Simulation summary

compound & space group & system & method & calculated band gap [eV] & measured \\
\hline
Ga$_2$Al$_5$N$_7$ & C2/m, no. 12 & - & DFT-HSE06 & 4.49 & - \\
Y$_3$Ag$_2$Al & C2/m, no. 12 & - & HISS & 0.00 & - \\
Ni$_2$AuIn$_2$(100) & P4/mbm, no. 127 & 6.9 Å thick & DFT-HSE06 & 0.00 & - \\
Sr$_2$Au$_3$Al$_6$ & P-62m, no. 189 & - & DFT-PBEsol & 0.00 & - \\
Ta$_3$W$_4$Mo$_2$(0001) & P-3m1, no. 164 & 16.5 Å thick & r2SCAN+SOC & 0.00 & - \\
Co$_2$WGe$_2$ & Fmmm, no. 69 & - & DFT-HSE06 & 0.00 & - \\
Ba3HfZr2P6 & C2/m & - & DFT-r2SCAN & 0.00 & - \\
Zr$_5$Ru$_4$Cu(101) & P4/mmm, no. 123 & 12.6 Å thick & DFT-PBEsol & 0.00 & - \\
ordered Hg$_{0.2}$Zn$_{0.8}$S$_{0.6}$Se$_{0.4}$ & Imm2, no. 44 & - & DFT-HSE06 & 1.99 & - \\
YAgAl(10-10) & P-62m, no. 189 & 18.6 Å thick & DFT-HSE06 & 0.00 & - \\
Ba$_3$ZnNi$_2$O$_6$ & C2, no. 5 & - & DFT-HSE06 & 2.84 & - \\
SrCaMo2O8 & I-4 & - & DFT-HSE06 & 5.22 & - \\
Au & C2/m, no. 12 & - & DFT-HSE06 & 0.00 & Au (Fm-3m): band gap = 0 eV (a metal, no gap) \\
ordered Ga$_{0.4}$Al$_{0.6}$P$_{0.8}$As$_{0.2}$(010) & Imm2, no. 44 & 5.8 Å thick & rSCAN & 0.67 & - \\
BiMoN$_3$ & C2/c, no. 15 & - & DSH & 1.20 & - \\
1T-CoSe$_2$ & - & - & DFT-HSE06 & 0.00 & CoSe2 (pyrite, Pa-3): band gap = 0 eV (a metal, no gap) \\
Pd$_3$Ni$_3$Ge$_2$Si(10-10) & P-62m, no. 189 & 10.7 Å thick & DFT-HSE06 & 0.00 & - \\
BaIrRhCu & R3m, no. 160 & - & DFT-PBEsol & 0.00 & - \\
ordered Hg$_{0.4}$Mg$_{0.6}$Se$_{0.6}$Te$_{0.4}$ & Cm, no. 8 & - & DFT-HSE06 & 1.40 & - \\
TaNb$_2$Mo$_3$ & P4/mmm, no. 123 & - & v2-sregTM & 0.00 & - \\
SrMg$_3$Cu & P2$_1$/m, no. 11 & - & DFT-HSE06 & 0.00 & - \\
ZnSi$_2$O$_5$(001) & Cmcm, no. 63 & 14.6 Å thick & DFT-HSE06 & 4.96 & - \\
Hf3O & P6322 & (11-20) surface, 8.3 Å film & DFT-HSE06 & 0.00 & - \\
CoPSe & Pbca, no. 61 & - & GW (G0W0 from PBEsol) & 1.19 & - \\